Ba2SrPbTi4O12 [Cm] / GGA-PBEsol / average volume per atom: 12.4 Å^3/atom
Zr3WO8 [P1, triclinic] / PET-OMat-S (machine-learned potential) / average volume per atom: 12.0 Å^3/atom
TiCrO4 [Cmmm, orthorhombic] / PET-OMat-S (machine-learned potential) / average volume per atom: 10.4 Å^3/atom
Pb6TeS2Se3 [Cm, monoclinic] / GGA-PBE / average volume per atom: 31.0 Å^3/atom
TaNbCN [Cm, monoclinic] / GGA-PBE / average volume per atom: 11.2 Å^3/atom
CrNbO4 [I-4m2] / MACE-MPA-0 (machine-learned potential) / average volume per atom: 12.6 Å^3/atom
In3Al2NAs4 [R3m, rhombohedral] / PET-OMAD-S (machine-learned potential) / average volume per atom: 23.3 Å^3/atom
Li4GeO4 [Cmcm, orthorhombic] / LDA / average volume per atom: 9.4 Å^3/atom; vs lab value: volume 9.60 Å³/atom (diffraction)
InSn [P4/mmm, tetragonal] / r²SCAN / average volume per atom: 26.9 Å^3/atom
beta-GaS [P63/mmc, hexagonal] / LDA / average volume per atom: 20.7 Å^3/atom; vs lab value: volume 21.57 Å³/atom (diffraction)
CsKAgInCl6 [F-43m] / GGA-PBEsol / average volume per atom: 27.5 Å^3/atom
LaTiAl4 [P6/mmm, hexagonal] / GGA-PBEsol / average volume per atom: 19.6 Å^3/atom